{"compound": "SrNiSO6", "space_group": "P312", "method": "r²SCAN", "density [g/cm³]": 4.415, "mean distance to the nearest neighbour [Å]": 1.775, "lattice constant a [Å]": 4.707, "lattice constant c [Å]": 5.379, "mean distance from the S site to its 6 nearest neighbours [Å]": 1.660}
{"compound": "hexagonal Au1 Ba4 Pt2 Zn1", "space_group": "P-6m2, no. 187", "system": "(11-20)-plane biaxial strain: +2.4%, cell clamped out of plane", "method": "WC", "density of states within about 0.2 eV of the Fermi level [states/eV per atom]": 0.628, "energy relative to the unstrained cell [meV/atom]": 8.726, "mean in-plane stress, positive in tension [GPa]": 1.549}
{"compound": "trigonal Re1 S4 Sn1", "space_group": "P3m1, no. 156", "method": "rVV10", "lowest optical phonon at the zone centre (negative if imaginary) [cm⁻¹]": 25.85}
{"compound": "Ru2Ag2Co", "space_group": "R3m", "system": "spins parallel", "method": "r²SCAN", "calculated band gap [eV]": 0.00}
{"compound": "He", "space_group": "P63/mmc", "method": "r²SCAN+D4", "calculated band gap [eV]": 19.21}
{"compound": "triclinic C24H12B2N4S4", "space_group": "P-1, no. 2", "system": "under 1 GPa", "method": "HSE06+D3(BJ)", "lowest optical phonon at the zone centre (negative if imaginary) [cm⁻¹]": 40.16}
{"compound": "tetragonal Ba4 Hf3 O10", "space_group": "I4/mmm, no. 139", "system": "-1% [001] uniaxial strain", "method": "GGA-PBEsol", "remark": "doubtful", "hole mass (harmonic mean over directions) [m_e]": 1.431}
{"compound": "cubic Ni1 Pd1 V6", "space_group": "Pm-3, no. 200", "method": "OFR2", "energy of formation [eV/atom]": -0.15}
{"compound": "tetragonal Cu3 Mn1 Zn4", "space_group": "P4/mmm, no. 123", "method": "MACE-MPA-0 (machine-learned potential)", "energy of formation [eV/atom]": -0.06}
{"compound": "orthorhombic Ir2 Ta1 W3", "space_group": "Cmmm, no. 65", "method": "GGA-PBEsol", "remark": "doubtful: it relaxed to a cell whose proportions differ from the given one's by over 8%", "bulk modulus [GPa]": 320}
{"compound": "tetragonal Ag1 Al1 Rh1 Ti1", "space_group": "I-4m2, no. 119", "method": "HSE06", "calculated band gap [eV]": 0.00}
{"compound": "cubic Al1 Au4 U1", "space_group": "F-43m, no. 216", "method": "LDA (VWN)", "net moment [μB/atom]": 0.47}
{"compound": "tetragonal Ag1 Al1 Ga1 Na1 O4", "space_group": "I-4, no. 82", "system": "I-4 ordering, 100% unlike pairs", "method": "HSE06", "calculated band gap [eV]": 2.85}
{"compound": "orthorhombic C2 Cr3", "space_group": "Cmcm, no. 63", "system": "-1.2% [010] uniaxial strain", "method": "r²SCAN", "volume [Å³/atom]": 8.8, "observed": "unstrained C2 Cr3 (Pnma): volume 8.98 Å³/atom (diffraction)"}
{"compound": "tetragonal Cu2 Se4 Ti1 Zn1", "space_group": "I-42m, no. 121", "method": "SevenNet-0 (machine-learned potential)", "shear modulus (Hill average) [GPa]": 14.63, "Young's modulus (Hill average) [GPa]": 40.38, "elastic constant C11 [GPa]": 66.73, "elastic constant C12 [GPa]": 52.49, "elastic constant C13 [GPa]": 49.32, "elastic constant C33 [GPa]": 68.63}
{"compound": "trigonal Al1 In3 N6 Sc2", "space_group": "P3m1, no. 156", "system": "under biaxial strain of +3.6% in the (0001) plane", "method": "HSE06", "lattice constant a [Å]": 3.301, "lattice constant c [Å]": 15.34, "density [g/cm³]": 6.259, "mean distance to the nearest neighbour [Å]": 2.273, "shortest distance from Al to its first shell of neighbours [Å]": 2.194, "longest distance from Al to its first shell of neighbours [Å]": 2.196}